Calculated properties

HSE run on orthorhombic Rb2ScInO4 (space group #51) finished: calculated band gap E_g = 4.34 eV
HSE run on monoclinic HfZrSeS5 (space group #6) finished: calculated band gap E_g = 1.05 eV
r²SCAN+rVV10 run on triclinic NH3OF4 (space group #1) finished: calculated band gap E_g = 3.50 eV
HSE run on monoclinic Ba15SrTi16O48 (space group #8) finished: calculated band gap E_g = 3.69 eV
r²SCAN run on tetragonal SrRhSi (space group #129) finished: calculated band gap E_g = 0.00 eV
HSE run on rhombohedral Na3VSe3S (space group #161) finished: calculated band gap E_g = 1.52 eV
G0W0 with spin-orbit coupling run on tetragonal Cs2NbOCl5 (space group #107) finished: calculated band gap E_g = 4.77 eV
r²SCAN+rVV10 run on K2SeS4 (space group C2/m) finished: calculated band gap E_g = 1.72 eV
DD-r²SCANH with spin-orbit coupling run on tetragonal MgIn2Cl4 (space group #139) finished: calculated band gap E_g = 4.75 eV
r²SCAN+rVV10 run on rhombohedral RbTlBaCr2O8 (space group #160) finished: calculated band gap E_g = 3.03 eV
r²SCAN+D4 run on tetragonal ZnCl2 (space group #122) finished: calculated band gap E_g = 4.69 eV
HSE run on CuGaSeS (space group I212121) finished: calculated band gap E_g = 1.74 eV; vs measured: CuGaSeS (I-42d): band gap = 2.08 eV (experimental value quoted from Samanta)
HSE run on Cu2ZrBr3Cl3 (space group R3) finished: calculated band gap E_g = 2.54 eV
r²SCAN+rVV10 run on CsSbSe2 (space group R-3m) finished: calculated band gap E_g = 0.85 eV
an optimally tuned hybrid with spin-orbit coupling run on Ga3Ge4P3 (space group Imm2) finished: calculated band gap E_g = 1.31 eV
r²SCAN run on BaPbLaF7 (space group Imm2) finished: calculated band gap E_g = 5.67 eV
DD-r²SCANH with spin-orbit coupling run on monoclinic NaLiZnCl4 (space group #7) finished: calculated band gap E_g = 8.44 eV
HSE run on ThAgPO (space group P4/nmm) finished: calculated band gap E_g = 0.41 eV
DD-r²SCANH with spin-orbit coupling run on double perovskite Ba2InSbO6 finished: calculated band gap E_g = 3.70 eV
DD-r²SCANH run on Na4Al3Si3O12Cl (space group P-43n) finished: calculated band gap E_g = 9.28 eV
HSE run on orthorhombic Sr2PbO3 (space group #71) finished: calculated band gap E_g = 3.04 eV
HSE run on orthorhombic ZnBeF4 (space group #63) finished: calculated band gap E_g = 7.62 eV
DD-r²SCANH with spin-orbit coupling run on 2H-YCuO2 (space group P63/mmc) finished: calculated band gap E_g = 4.57 eV; vs measured: YCuO2 (phase not stated): optical gap = 3.5 eV
HSE run on tetragonal CsSn2IBr4 (space group #140) finished: calculated band gap E_g = 2.48 eV
HSE run on delafossite LuAgO2 (space group R-3m) finished: calculated band gap E_g = 3.51 eV
r²SCAN run on monoclinic HBO2 (space group #9) finished: calculated band gap E_g = 7.55 eV
HSE run on tetragonal ordered In0.5Al0.5Te (space group #140) finished: calculated band gap E_g = 0.20 eV
GW (G₀W₀@r²SCAN) run on KAgPo (space group P4/nmm), start: r²SCAN finished: calculated band gap E_g = 0.98 eV
HSE run on hexagonal NaBaPtH3 (space group #194) finished: calculated band gap E_g = 1.82 eV
HSE run on triclinic P2Se2S (space group #1) finished: calculated band gap E_g = 2.15 eV
HSE run on cubic GeTe (space group #225) finished: calculated band gap E_g = 0.47 eV; vs measured: GeTe (amorphous): optical gap = 0.7 eV (amorphous)
HSE run on rhombohedral Ca3Cu2S2F4 (space group #166) finished: calculated band gap E_g = 3.04 eV